Computed values

rock-salt BaTe (space group Fm$\bar{3}$m), pressure: 1 GPa by GGA-PBEsol -> CBM effective mass 0.33 m0
IrSbP (space group P2$_{1}$/c), +3% (001) biaxial strain, out-of-plane dimension fixed by DD-RSH-CAM+SOC -> calculated minimum direct band gap 0.939 eV
Pt$_{4}$Ti$_{2}$HfP$_{4}$ (space group I$\bar{4}$2m) by r²SCAN -> atomic volume 18 Å3/atom
A15 AuNb$_{3}$ by OFR2 -> atomic volume 17 Å3/atom [experiment: volume 17.73 Å³/atom (diffraction)]
Ca2CdSnN (space group P4/mmm) by r2SCAN+D3(BJ) -> atomic volume 21 Å3/atom
PtIrSm (space group Imma) by r²SCAN -> net spin moment 1.8 μ_B/atom
MoP (space group P$\bar{6}$m2), +3% (11$\bar{2}$0) biaxial strain, out-of-plane dimension fixed by PET-OMat-S (machine-learned potential) (remark: without LO-TO splitting) -> highest Γ-point phonon frequency 367 cm-1 [experiment: unstrained MoP (P-6m2): highest zone-centre phonon 409 cm⁻¹ (single crystal, Raman at room temperature)]
Sr$_{3}$SeO$_{6}$ (space group R$\bar{3}$) by PET-OMat-S+D3(BJ) (machine-learned potential) -> wavenumber of the lowest-lying optical phonon at the Brillouin zone centre (negative if imaginary) 90.61 cm-1
Sb$_{2}$S$_{3}$ (space group P2$_{1}$/m) by LDA -> atomic volume 24 Å3/atom [experiment: Sb2S3 (Pnma): volume 24.41 Å³/atom (diffraction)]
Sc$_{2}$S$_{2}$Te (space group Immm) by GGA-PBEsol -> orientationally averaged effective hole mass (harmonic average) 0.248 m0, Voigt–Reuss–Hill shear modulus 32.43 GPa, polycrystalline Young's modulus (Hill) 81.00 GPa, Poisson's ratio (Voigt–Reuss–Hill average) 0.249, longitudinal sound speed in the polycrystalline material 4.996 km/s
Pt$_{3}$Ti$_{2}$ZrSi$_{3}$ (space group P3m1), (0001) biaxial strain, ε = -2% by GGA-PBEsol -> ΔE vs. the undeformed cell 13.90 meV atom⁻¹, direction-averaged in-plane stress σ$_{ip}$ (positive for tension) -6.534 GPa
InZnTiHf (space group P4mm) by r2SCAN+SOC -> near-Fermi-level density of states (DOS, window half-width ≈ 0.2 eV) 0.938 states/eV per atom, average Fermi velocity 2.615 10⁵ m/s
Zn$_{8}$Mg (space group I4/mmm) by GAM -> wavenumber of the lowest-lying optical phonon at the Brillouin zone centre (negative if imaginary) 103.7 cm-1
GaIrHfMg (space group F$\bar{4}$3m) by SevenNet-l3i5 (machine-learned potential) -> atomic volume 17 Å3/atom
In5P2As2Sb (space group Cm), +0.8% uniaxial strain along [100] by HISS+SOC -> atomic volume 28 Å3/atom
GaAlTe$_{5}$ (space group I$\bar{4}$) by GGA-PBEsol -> heat of formation -0.3 eV atom⁻¹